Simulation summary

formula	symmetry	case	measured	theory	remark	result
K8Ag8Bi7ScCl40	P-1	-	-	HSEsol	-	cell volume per atom 30.6 Å^3/atom
Ge3Te2Se	P-3m1, trigonal	-	-	hybrid DFT (HSE06)	-	calculated VBM–CBM gap 0.45 eV
LiGe2As3(0 2 1) surface	Cc, monoclinic	-	-	r2SCAN+rVV10	perhaps lowered by a distortion	specific surface energy 0.69 J m-2
Y2ZnS4	Pnma, orthorhombic	-	-	DFT (r2SCAN)	-	cell volume per atom 24.0 Å^3/atom
Mg2HgZnS4	I-42m	carriers: electrons	-	a thermal average over PBEsol's bands (fitted to HSE06's)	-	HSE06 conductivity effective mass of electrons 0.238 mₑ
Fe5Ir3	Cmmm, orthorhombic	-	-	DFT (r2SCAN)	-	compression modulus 236 GPa
cerium(III) telluride(2 0 1) surface	Pnma, orthorhombic	-	-	DFT (r2SCAN)	perhaps lowered by a distortion	specific surface energy 0.53 J m-2
cubic antiperovskite lithium oxybromide	-	-	volume 13.35 Å³/atom (diffraction)	r2SCAN+rVV10	-	cell volume per atom 12.2 Å^3/atom
Cd4TeSe3	Pmm2	Cu on Cd's site	-	the study of a defect (r2SCAN+rVV10, against HSE06's band edges, with one trapped carrier's self-interaction removed)	-	mid-gap defect formation energy in the most favourable chemical-potential limit 0.37 eV
K2Ag2GeSe4	Fddd	neutral Se vacancy, Se-rich	-	r2SCAN+rVV10	-	ΔE_f 1.81 eV
Lu2UO6	P2/c, monoclinic	-	-	DFT (r2SCAN)	-	G 76 GPa; E 198 GPa
Bi2In2Se5	P3m1	-	-	r2SCAN+rVV10	-	crystal density 6.55 g cm⁻³; formation energy with respect to competing phases 13 meV atom⁻¹; E_coh per atom 3.19 eV atom⁻¹